Calculated properties

compound; symmetry; method; volume [Å³/atom]; experiment
rock-salt KCl; Fm-3m; PBE; 32.2; volume 31.08 Å³/atom (298 K, diffraction)
D022 hafnium trialuminide; -; LDA; 16.4; -